Sc1 Ti2 [Cmcm, No. 63]; r2SCAN meta-GGA; density of states at the Fermi level 0.46 per eV per atom
K8NbPbAs5 [C2/c]; r2SCAN+rVV10; electric field gradient V$_{zz}$ at Nb -2.23 ×10²¹ V/m²; η$_Q$(Nb) 0.88; absolute value of the nuclear quadrupole coupling constant of niobium 17.2 MHz; highest Nb NQR frequency 2.69 MHz; electric field gradient V$_{zz}$ at Pb -43.2 ×10²¹ V/m²; η$_Q$(Pb) 0.10
Rb2Ag2PuSe4 [C2/m]; r2SCAN+rVV10; electric field gradient V$_{zz}$ at Rb -2.24 ×10²¹ V/m²; η$_Q$(Rb) 0.04; absolute value of the nuclear quadrupole coupling constant of rubidium 7.24 MHz; highest Rb NQR frequency 3.62 MHz; electric field gradient V$_{zz}$ at Ag 0.86 ×10²¹ V/m²; η$_Q$(Ag) 0.83
Ca3Ce2ThAs6 [C2/m]; r2SCAN+rVV10; mean Bader charge on calcium atoms 1.44 e; mean Bader charge on cerium atoms 1.67 e; mean Bader charge on thorium atoms 2.00 e; mean Bader charge on arsenic atoms -1.61 e
Au1 Pd1 Sb2 Sr2 [P$\bar{6}$m2, No. 187]; r2SCAN+rVV10; interband imaginary permittivity ε″ at 3 eV 8.1; interband imaginary permittivity ε″ at 5 eV 5.6
Mn2 Rh1 Ta3 [P4/mmm, No. 123]; r2SCAN meta-GGA; plasma frequency ω$_p$ 3.61 eV; Fermi velocity v$_F$ (rms) 3.65 ×10⁵ m/s; ρ$_0$ × λ 15.2 ×10⁻¹⁶ Ω m²; smallest principal plasma frequency 2.23 eV; max. plasma freq. 4.13 eV; resistivity–mean free path product along the best axis 11.8 ×10⁻¹⁶ Ω m²
Rb2 S5 Ti1 Zr1 [Cmc2$_1$, No. 36]; r2SCAN+rVV10; shortest Ti–S distance 2.14 Å; shortest Zr–S distance 2.32 Å; shortest Rb–S distance 3.23 Å
La2Cu4InSn3 [P-4m2]; r2SCAN meta-GGA; volume 21.4 Å³ per atom
Mg3 Pd2 Si1 [C2/m, No. 12]; r2SCAN meta-GGA; volume 17.6 Å³ per atom
Sc2Ni4AlSi3 [P-4m2]; r2SCAN meta-GGA; mean Bader charge on scandium atoms 1.64 e; mean Bader charge on nickel atoms -1.18 e; mean Bader charge on aluminum atoms 1.87 e; mean Bader charge on silicon atoms -0.14 e
C12H10CoN6O6 [P21/c]; r2SCAN+rVV10; stiffness matrix element C$_{11}$ 29.9 GPa; stiffness matrix element C$_{12}$ 3.9 GPa; stiffness matrix element C$_{13}$ 36.9 GPa; stiffness matrix element C$_{22}$ 16.0 GPa; stiffness matrix element C$_{23}$ 13.8 GPa; stiffness matrix element C$_{33}$ 115 GPa
BaAu12Al6 [R-3m]; r2SCAN meta-GGA; interband imaginary permittivity ε″ at 3 eV 5.9; interband imaginary permittivity ε″ at 5 eV 4.6
F1 La2 N1 Te1 [I$\bar{4}$m2, No. 119]; r2SCAN meta-GGA; conduction-band density-of-states effective mass 1.3 mₑ; electron effective density of states (Nc) at room temperature 3.5e+19 cm^-3; energy separation to the next conduction band 0.17 eV; effective hole mass 1.4 mₑ; m*$_{DOS}$,h 4.4 mₑ; N$_v$ at room temperature 2.3e+20 cm^-3
dysprosium oxymolybdate [C2/c, No. 15]; r2SCAN meta-GGA; bulk modulus K 131 GPa
Ca3 Si4 Zn2 [C2/m, No. 12]; r2SCAN meta-GGA; ρλ figure of merit along the worst transport axis 130 ×10⁻¹⁶ Ω m²
Cr2 S2 Se2 Zn1 [F$\bar{4}$3m, No. 216]; r2SCAN meta-GGA; mean Cr spin magnetic moment including the spin polarization it induces 3 Bohr magnetons
In1 Ni1 O6 Pu1 [P$\bar{3}$1c, No. 163]; r2SCAN+U; electric field gradient V$_{zz}$ at Ni -1.02 ×10²¹ V/m²; η$_Q$(Ni) 0.00; absolute value of the nuclear quadrupole coupling constant of nickel 3.98 MHz; highest Ni NQR frequency 1.99 MHz; electric field gradient V$_{zz}$ at In -0.59 ×10²¹ V/m²; η$_Q$(In) 0.00
Pd9 Pt2 Zn1 [P4/mmm, No. 123]; r2SCAN meta-GGA; electric field gradient V$_{zz}$ at Zn -0.16 ×10²¹ V/m²; η$_Q$(Zn) 0.00; absolute value of the nuclear quadrupole coupling constant of zinc 0.464 MHz; highest Zn NQR frequency 0.139 MHz
B2 Co1 O6 Sn1 [R$\bar{3}$, No. 148]; r2SCAN+U; total magnetic moment per atom 0.30 Bohr magnetons per atom; vs measured: saturation moment per atom = 0.213 μB (powder, in a saturating field, 1.8 K, saturation magnetization in fields up to 14 T)
barium hexahydroxocuprate(II) [P2$_1$/c, No. 14]; r2SCAN+U; absolute value of the nuclear quadrupole coupling constant of copper 55.4 MHz; highest Cu NQR frequency 27.7 MHz
Cu4 In1 Zr1 [F$\bar{4}$3m, No. 216]; r2SCAN meta-GGA; electric field gradient V$_{zz}$ at Zr 0.00 ×10²¹ V/m²; electric field gradient V$_{zz}$ at Cu -5.32 ×10²¹ V/m²; η$_Q$(Cu) 0.00; absolute value of the nuclear quadrupole coupling constant of copper 28.3 MHz; highest Cu NQR frequency 14.1 MHz; electric field gradient V$_{zz}$ at In 0.00 ×10²¹ V/m²
Au1 Br6 Rb1 [P$\bar{1}$, No. 2]; r2SCAN+rVV10; nearest-neighbour spacing d(Br–Br) 2.41 Å; shortest Au–Br distance 2.45 Å; shortest Rb–Br distance 3.43 Å
Sc2Pt2Ag [P4/mbm]; r2SCAN meta-GGA; hyperbolic bandwidth 0.00 eV; average interband ε₂ between 800 and 2500 nm 39
KF·2H$_2$O [Pmc2$_1$, No. 26]; HSE06 hybrid DFT; calculated smallest direct gap 7.49 eV; calculated fundamental gap including spin–orbit effects 7.27 eV